Simulation summary

[PET-OMAD-S (machine-learned potential)] thortveitite-type cadmium pyrovanadate: atomic volume = 14.0 Å^3/atom [experiment: Cd2V2O7 (P-1): volume = 12.79 Å³/atom (296 K, diffraction)]
[HSE06] RbGeH3 (space group R3m): atomic volume = 19.0 Å^3/atom